DFT results

In the lab, NiGa2O4 (alloy, Fd-3m) shows a thermal conductivity of 9 W/(m K) (film, 50 nm, 295 K, time-domain thermoreflectance). According to Boltzmann equation in r2SCAN+U, inverse spinel NiGa2O4 [No. 74] (remark: without scattering by spins) has a ratio of maximum to minimum directional lattice thermal conductivity at 300 K from the Boltzmann transport equation with r2SCAN+U of 1.04, a minimum over directions of the lattice thermal conductivity κ_l at 300 K from Boltzmann transport using r2SCAN with a Hubbard U correction of 35.39 W/m-K and an average lattice thermal conductivity at 300 K (r2SCAN+U) of 35.99 W/m-K.